Within r²SCAN, a (0001)-oriented trigonal Li2Ti7N8 surface (P-3m1) is found to have a WF of 2.66 eV. Within r²SCAN, a (101)-oriented L10 FePt surface (P4/mmm) is found to have a WF of 4.74 eV. a (111)-oriented orthorhombic Ca2CrO4 surface (Pbam) was studied in r²SCAN, where its WF equals 2.77 eV. a (001)-oriented monoclinic Ac3IrC4 surface (C2/m) was studied in r2SCAN+rVV10, where its WF equals 2.60 eV. Within r²SCAN, a (10-1)-oriented monoclinic Mn2Ni3Ga surface (C2/m) is found to have a WF of 4.65 eV. a (010)-oriented orthorhombic Sn2NF surface (Pccm) was studied in r2SCAN+rVV10, where its WF equals 4.45 eV. Within r²SCAN, a (331)-oriented cubic Nb3Ru surface (Fm-3m) is found to have a WF of 4.19 eV. Within r2SCAN+rVV10, the (001) surface of SrIr3GaAl2 (P4/nmm) is found to have a WF of 2.89 eV. Within r²SCAN, a (001)-oriented orthorhombic LaNiRu surface (Imma) is found to have a WF of 3.02 eV. When Ce (fcc, Fm-3m) is measured, the work function is 2.84 eV. a (110)-oriented α-Ce surface was studied in r²SCAN, where its WF equals 3.08 eV. The (0001) surface of Na6Ti14N21 (P-3) was studied in r²SCAN, where its WF equals 1.42 eV. a (0001)-oriented rhombohedral Sc2Pd6B surface (R-3m) was studied in r²SCAN, where its WF equals 4.62 eV. Experiment gives VTe2 (P-3m1) a work function of 4.7 eV (film, 1 layer, (001) face, 300 K, synchrotron photoemission). a (20-1)-oriented monoclinic VTe2 surface was studied in r2SCAN+rVV10, where its WF equals 5.18 eV. a (10-11)-oriented hexagonal ZrGe2 surface (P6_222) was studied in r²SCAN, where its WF equals 4.41 eV. a (100)-oriented cubic ordered Ta0.5Nb0.5C surface (Fd-3m) was studied in r²SCAN, where its WF equals 3.61 eV. The (01-13) surface of Zr8Si2C7 (P-3m1) was studied in r²SCAN, where its WF equals 3.42 eV. Within r²SCAN, a (213)-oriented tetragonal HfN2 surface (I4/mcm) is found to have a WF of 2.57 eV. Within r²SCAN, the (301) surface of Fe3B2 (P4/mbm) is found to have a WF of 4.78 eV. Within r²SCAN, a (011)-oriented orthorhombic Mo2P surface (Pnma) is found to have a WF of 3.93 eV. Within r²SCAN, the (010) surface of Zr4Si5Se (Cmcm) is found to have a WF of 4.92 eV. The (001) surface of HfOs2Al2 (I4/mmm) was studied in r²SCAN, where its WF equals 3.22 eV. a (110)-oriented cubic Os2TaAl surface (Fm-3m) was studied in r²SCAN, where its WF equals 4.79 eV. Within r2SCAN+rVV10, the (11-20) surface of CsZrTe2 (R-3m) is found to have a WF of 2.70 eV. Within r²SCAN, the (11-20) surface of Fe4CoGa2 (R-3m) is found to have a WF of 4.67 eV. a (112)-oriented tetragonal NbV2Si surface (P4_2/mmc) was studied in r²SCAN, where its WF equals 3.79 eV. Within r2SCAN+rVV10, a (010)-oriented orthorhombic Y3Si4 surface (Cmcm) is found to have a WF of 4.86 eV. The (110) surface of BaPdSi (P213) was studied in GGA-PBEsol, where its WF equals 2.34 eV. a (001)-oriented orthorhombic ZrIr surface (Pnma) was studied in GGA-PBEsol, where its WF equals 4.04 eV. Within r²SCAN, a (110)-oriented cubic NdMgNi4 surface (F-43m) is found to have a WF of 3.62 eV. a (103)-oriented tetragonal V7Ir surface (I4/mmm) was studied in r²SCAN, where its WF equals 3.93 eV. a (0001)-oriented hexagonal Ta4GeC3 surface (P6_3/mmc) was studied in r²SCAN, where its WF equals 5.16 eV. Within r²SCAN, a (0001)-oriented trigonal Ra3Hf8N12 surface (P-3m1) is found to have a WF of 2.54 eV.